Computed values

BN [P-6m2] by GW (G₀W₀@PBE) => computed band gap 5.79 eV; vs measured: optical gap = 6.04 eV (deep-UV cryogenic micro-photoluminescence of the exciton)